SevenNet-l3i5+D3(BJ) (machine-learned potential) predicts that CdI2-type stannic selenide has a mean atomic volume of 26.2 Å³ per atom. In experiments on SnSe2 (P-3m1), the volume is 25.74 Å³/atom (diffraction).

DFT-HSE06 predicts that YScO3 [R-3c] has a theoretical minimum direct energy gap of 5.390 eV.

DFT-PBE predicts that TiPbO2S [P4mm] (under 20 GPa) has a mean atomic volume of 14.0 Å³ per atom.

DFT-PBE gives InGaO3 [Cm] (+1% uniaxial strain along [010]) an energy difference ΔE with respect to the unstrained lattice of 0.610 meV per atom and a tension-positive uniaxial stress of 1.691 GPa.

vdW-DF-C09 predicts that ZnMn5O8 [F-43m] has a magnetic moment per atom of 0.24 Bohr magnetons per atom.

PET-OMat-S (machine-learned potential) predicts that PbLa3 [Pm-3m] has a bulk modulus of 40 GPa.

MACE-MPA-0 (machine-learned potential) predicts that NbPbSr2O6 [P4/mmm] (remark: without LO-TO splitting) has a highest-frequency Γ mode without LO–TO splitting of 663 cm^-1.

DFT-PBE gives MgFeO3 [R-3] a mean atomic volume of 9.7 Å³ per atom.

MACE-MPA-0 (machine-learned potential) gives GaAlIn2O6 [R3] a mean atomic volume of 11.0 Å³ per atom.

LAK predicts that V3Se4 [C2/m] (spin-paired calculation) (remark: doubtful: it includes the strain energy of another functional's geometry) has a ΔE with respect to the FM-initialized state of 323.7 meV per V atom.

DFT-r2SCAN gives TiSiN2O [Cc] (-1.2% biaxial strain in the (010) plane) a theoretical minimum direct energy gap of 2.882 eV.

GW (G0W0@PBE) gives CsPbBrCl2 [P4/mmm] a theoretical VBM–CBM gap of 2.88 eV. In experiments on CsPbBrCl2 (alloy, Pnma), the band gap is 2.88 eV.

GLLB-SC predicts that a 2D form of Sn2Ge2Se5S3 has an electron effective mass of 0.38 m₀.

PET-OMAD-S (machine-learned potential) predicts that Sn2Ge3Se3Te2 [R3m] has a mean atomic volume of 25.4 Å³ per atom.

DFT-PBEsol gives Cu5Pd5EuK [Cmm2] (remark: doubtful) an electronic density of states near the Fermi level (within about 0.4 eV) of 0.740 states/eV per atom and a near-E_F spin polarization of 54.60 %.

DFT-PBEsol predicts that GaInCu2O4 [P-3m1] (-1.2% uniaxial deformation along [1-100]) has an a of 3.113 Å, a unit-cell parameter c of 11.57 Å, a ρ of 6.373 g/cm³, a mean nearest-neighbour distance of 1.896 Å, a shortest center-to-vertex distance in the O coordination polyhedron of 1.833 Å and a longest O bond length in the first coordination shell of 2.052 Å.

PBE0@PBE predicts that InGa5P3As3 [Pm] (+3% uniaxial strain along [001]) has a theoretical VBM–CBM gap of 1.96 eV.

DFT-PBEsol predicts that CuSbS2 [R3m] has an electronic density of states near the Fermi level (within about 0.2 eV) of 0.553 states/eV per atom and a Fermi-surface average of v_F of 4.783 10⁵ m/s.

DFT-r2SCAN gives bismuth(III) oxybromide (BiOBr) [Pnma] ((001)-plane biaxial strain: +0.75%) a softest optical mode frequency at q = 0 (negative if unstable) of 30.85 cm^-1, a mean electronic dielectric constant ε_∞ of 5.697 and a directionally averaged long-wavelength refractive index of 2.387. As measured, BiOBr (layered BiOBr, P4/nmm) has a refractive index of 2.2 (nanostructure, at 1550 nm, in the basal plane, spectral ellipsometry).

DFT-PBEsol predicts that Cu2SSe [P3m1] ((0001)-plane biaxial strain: -0.75%) has an electronic density of states near the Fermi level (within about 0.4 eV) of 0.322 states/eV per atom, an energy difference ΔE with respect to the unstrained lattice of 1.231 meV per atom and a mean in-plane normal stress in the tension-positive convention of -1.265 GPa.

SevenNet-l3i5 (machine-learned potential) gives Ba2Ir2N3F3 [Fmm2] (remark: doubtful: it relaxed to a cell whose proportions differ from the given one's by over 8%) a softest optical mode frequency at q = 0 (negative if unstable) of -32.05 cm^-1.

DFT-PBE gives GeSi2N4 [Imma] (+1.6% biaxial strain in the (001) plane, other dimensions held) an energy difference ΔE with respect to the unstrained lattice of 8.669 meV per atom and a mean in-plane normal stress in the tension-positive convention of 9.219 GPa.

DFT-PBE predicts that WV [R-3m] has an electronic density of states near the Fermi level (within about 0.2 eV) of 1.113 states/eV per atom, a Fermi-surface average of v_F of 4.473 10⁵ m/s and an energy relative to the Cmmm phase of 365.6 meV per atom.

AM05 gives SnAu3 [I4/mmm] (remark: doubtful: it includes the strain energy of another functional's geometry) an E_f of -0.06 eV atom⁻¹.

DFT-PBE predicts that CoLuGe3 [Cmmm] has a mean atomic volume of 17.8 Å³ per atom.

PBEsol0 gives CaFCl [P4/nmm] (-0.75% biaxial strain in the (001) plane) a theoretical VBM–CBM gap of 7.79 eV.

DFT-PBEsol gives zinc-blende ZnSe a Voigt-Reuss-Hill Poisson ratio ν_VRH of 0.310, a longitudinal sound velocity v_l (polycrystalline) of 4.406 km/s, an isotropic aggregate V_S of 2.313 km/s and a Debye temperature (elastic) of 273.5 K. Experimentally, ZnSe (F-43m) has a Poisson's ratio of 0.306 (polycrystal, ultrasonic pulse-echo overlap), a longitudinal speed of sound of 4.58 km/s, a transverse speed of sound of 2.46 km/s and a Debye temperature of 278 K (sphalerite, 0 K).

MACE-MPA-0 (machine-learned potential) gives AlB2N2P [P3m1] a stiffness matrix element C44 of 89.96 GPa, a Voigt-Reuss-Hill Poisson ratio ν_VRH of 0.340, a longitudinal sound velocity v_l (polycrystalline) of 9.954 km/s, an isotropic aggregate V_S of 4.903 km/s and a Debye temperature (elastic) of 770.0 K.

DFT-PBE gives Al3GaP2As2 [Pm] ((001)-plane biaxial strain: +2%) an a of 5.721 Å, a b-axis lattice constant of 4.055 Å, a unit-cell parameter c of 7.873 Å, a ρ of 3.296 g/cm³, a mean nearest-neighbour distance of 2.420 Å and a shortest center-to-vertex distance in the P coordination polyhedron of 2.392 Å.

LAK gives Pt2Co2GeSi3 [Pm] an electronic density of states near the Fermi level (within about 0.2 eV) of 0.157 states/eV per atom.

MACE-MPA-0 (machine-learned potential) predicts that NiCuErSi2 [I-4m2] has a G_Hill of 66.98 GPa, a Young's modulus (Voigt–Reuss–Hill average) of 170.3 GPa, a stiffness matrix element C11 of 202.3 GPa, a stiffness matrix element C12 of 60.28 GPa, a stiffness matrix element C13 of 97.09 GPa and a stiffness matrix element C33 of 208.0 GPa.

DFT-PBEsol predicts that a 2D form of SnCuO2 (uniaxially strained by -1% along a shortest lattice vector) has a mean nearest-neighbour distance of 1.991 Å, a thickness between the outermost atoms of 1.530 Å, a shortest center-to-vertex distance in the O coordination polyhedron of 1.904 Å and a longest O bond length in the first coordination shell of 1.928 Å.